Calculated properties

formula	symmetry	case	functional	remark	result	measured
ordered ZnSe$_{0.5}$Te$_{0.5}$	R3m, #160	-2% uniaxial strain along [0001]	CHGNet 0.3.0 (machine-learned potential)	-	lowest q = 0 optical phonon frequency ν$_{opt}$ (minus sign if imaginary) 37.39 1/cm	-
RuNiGeSi	Pm, #6	-	SevenNet-0 (machine-learned potential)	-	ΔE$_{f}$ -0.4 eV/atom	-
Ti$_{2}$MoVSi$_{4}$	Pmmm, #47	-	DFT (LDA)	doubtful: it includes the strain energy of another functional's geometry	ΔE$_{f}$ -0.4 eV/atom	-
CoPtNi$_{2}$	P2/m, #10	-	DFT-PBE	-	ΔE$_{f}$ 0.0 eV/atom	-
ordered Al$_{1.5}$Ga$_{0.5}$O$_{3}$	Cm, #8	+3% biaxial strain in the (010) plane	DFT-PBEsol	-	theoretical electronic band gap 3.1 eV	Al1.5Ga0.5O3 (alloy, R-3c): band gap 7.88 eV (film, XPS energy-loss onset)
La$_{2}$ScAlO$_{6}$	P4/mmm, #123	-	DFT-HSE06	-	theoretical electronic band gap 4.4 eV	-
hafnium germanate	I$\bar{4}$m2, #119	-	WC	-	theoretical electronic band gap 2.6 eV	-
HfSn$_{3}$S$_{7}$Se	P3m1, #156	at 3 GPa	PBE+D3(BJ)	-	theoretical E$_{g}$^dir 1.089 eV	-